First-principles data

La2Pt4Ga3Ge (P-4m2) by r2SCAN -> computed Eg^SOC 0.00 eV
tetragonal Sc5Pt3 (P4/ncc) by r2SCAN -> computed Eg^SOC 0.00 eV
tetragonal ordered Ba0.2Sr0.8TiO3 (P4/mmm) by HSE06 -> computed Eg^SOC 3.28 eV; vs experiment: Ba0.2Sr0.8TiO3 (alloy, Pm-3m): smallest direct gap = 3.63 eV (film, optical transmission)
cubic NpSn3 (Pm-3m) by r2SCAN -> computed Eg^SOC 0.00 eV; vs experiment: band gap = 0 eV (a metal, no gap)
orthorhombic ordered Zr0.5Ti0.5AsTe (Imm2) by HSE06 -> computed Eg^SOC 0.00 eV
tetragonal Co4InSn6 (I-42m) by r2SCAN -> computed Eg^SOC 0.00 eV
tetragonal Hf4FeBi2 (I4/mcm) by r2SCAN -> computed Eg^SOC 0.00 eV
cubic MgHfNiZn (F-43m) by r2SCAN -> computed Eg^SOC 0.00 eV
hexagonal SnTaSe2 (P63/mmc) by HSE06 -> computed Eg^SOC 0.00 eV
TaNb2Te6 (Cm) by r2SCAN+rVV10 -> computed Eg^SOC 0.00 eV
Pd6AuH3 (P1) by r2SCAN -> computed Eg^SOC 0.00 eV
tetragonal CaNi2Sb2 (I4/mmm) by HSE06 -> computed Eg^SOC 0.00 eV
hexagonal Ca6AuSb2 (P-62m) by r2SCAN+rVV10 -> computed Eg^SOC 0.00 eV
Zr5Bi2 (C2/c) by r2SCAN -> computed Eg^SOC 0.00 eV
rhombohedral Mg6PtAg (R-3m) by r2SCAN -> computed Eg^SOC 0.00 eV
orthorhombic CoBiSb (Pmn21) by HSE06 -> computed Eg^SOC 0.00 eV